Within LDA, monoclinic Pb$_2$S$_3$Se$_3$Sn$_4$ (P2/m) (remark: doubtful: it includes the strain energy of another functional's geometry) is found to have a formation energy of -0.5 eV per atom. Within optB88-vdW, monoclinic SnTe$_4$Ti (P2/m) is found to have a density of states within about 0.2 eV of the Fermi level of 0.575 states/eV per atom, a shear modulus (Hill average) of 11.37 GPa, a Young's modulus (Hill average) of 30.16 GPa and a Poisson's ratio (Hill average) of 0.326. Within PBEsol, BaSb2O6 (P-31m) (+2.4% biaxial strain in the (0001) plane) (remark: without LO-TO splitting) is found to have a highest zone-center phonon of 629 cm⁻¹. Within PBE+D3(BJ), trigonal Ga$_2$Se$_3$TeTl$_2$ (P3m1) is found to have an elastic constant C44 of 12.57 GPa. Within optB88-vdW, orthorhombic GeO$_8$Si$_2$Sn (Imm2) (+0.5% axial strain in the [010] direction) is found to have an electron effective mass of 0.28 electron masses. Within PBEsol, hexagonal NiPd (P-6m2) is found to have a Drude plasma energy (along c) of 6.059 eV, a resistivity times mean free path, ρλ (mean over directions) of 5.316 10⁻¹⁶ Ω m², a resistivity times mean free path, ρλ (in the basal plane) of 5.708 10⁻¹⁶ Ω m², a resistivity times mean free path, ρλ (along c) of 4.674 10⁻¹⁶ Ω m², a Poisson's ratio (Hill average) of 0.358 and a longitudinal speed of sound in a polycrystal of 5.210 km/s. cubic GaNi$_2$Ru (Fm-3m) was studied in vdW-DF, where its magnetic moment equals 0.4 μB per atom. Within PBE, orthorhombic strontium hafnate (Cmcm) (-0.5% axial strain in the [100] direction) (remark: doubtful) is found to have a hole mass (harmonic mean over directions) of 1.843 m_e. Within PBE, monoclinic MoSi$_6$TaV (P2) is found to have a density of states within about 0.2 eV of the Fermi level of 0.401 states/eV per atom. Experimentally, BaSrTi2O6 (alloy, Pm-3m) has a smallest direct gap of 3.96 eV (film, optical transmittance). orthorhombic BST50 (Amm2) (at the lattice parameters of BaCaTi$_2$O$_6$) was studied in PBE, where its calculated smallest direct gap equals 2.463 eV. Within PBEsol, orthorhombic AlInN$_2$ (Pmc2$_1$) is found to have a density of 5.528 g/cm³ and a mean distance to the nearest neighbour of 1.958 Å. KInBr2 (P-3m1) was studied in HSE06@PBE, where its calculated smallest direct gap equals 3.476 eV.